formula  space group  theory  remark  result  experimental value
B20 manganese monosilicide  P213  SCAN  -  Mn spin moment 2.16 μB  ordered moment 0.4 μB (B20, for Mn, approximate, low-temperature helical phase)
NiAs-type manganese arsenide  -  OFR2  -  Mn spin moment 3.06 μB; As spin moment 0.11 μB  ordered moment 2.7 μB (NiAs type, powder, for Mn, 293 K, magnetic form factor extrapolated to zero scattering vector, neutron diffraction), ordered moment 0.23 μB (NiAs type, for As, antiparallel to Mn moment, ferromagnetic state, neutron diffraction)
Mn3Si (trimanganese silicide)  Fm-3m  optB86b-vdW  -  Mn spin moment 2.06 μB  ordered moment 1.7 μB (DO3, for Mn, B site, neutron diffraction)
C1b MnNiSb  -  LDA  -  Mn spin moment 3.42 μB; Ni spin moment 0.36 μB  ordered moment 3.85 μB (for Mn, XMCD sum rules), ordered moment 0.19 μB (for Ni, 15 K, polarized neutron scattering)
tetragonal dimanganese boride  I4/mcm  vdW-DF3-opt2  -  Mn spin moment 0.82 μB; B spin moment 0.00 μB  -
CaMn2O4  Pbcm  LDA  -  Mn spin moment 2.85 μB  ordered moment 3.6 μB (orthorhombic, for Mn, 4.2 K)
hexagonal Mn5Si3  P63/mcm  OFR2  -  Mn spin moment 2.83 μB  ordered moment 2.3 μB (for Mn, the largest of the sites' moments)
TbMnO3  Pnma  rVV10  4f moments left out  Mn spin moment 3.00 μB  ordered moment 3.95 μB (for Mn, the largest moment in an elliptical cycloid, at 12 K, by neutron diffraction, on a powder)
MnPd  Pm-3m  revTPSS  -  Mn spin moment 3.79 μB  MnPd (P4/mmm): ordered moment 4.4 μB (for Mn, neutron diffraction)
BiMnO3 (bismuth manganite)  C2/c  revPBE+D3  -  Mn spin moment 3.48 μB  BiMnO3 (monoclinic perovskite, C2): ordered moment 3.2 μB (for Mn, 20 K, neutron powder diffraction)
BaMn2P2  I4/mmm  vdW-DF-cx  -  Mn spin moment 1.43 μB  ordered moment 4.2 μB (ThCr2Si2-type tetragonal, powder, for Mn, neutron diffraction)
helvine (Be3Mn4Si3O12S)  -  r2SCAN+D4  -  Mn spin moment 4.03 μB  -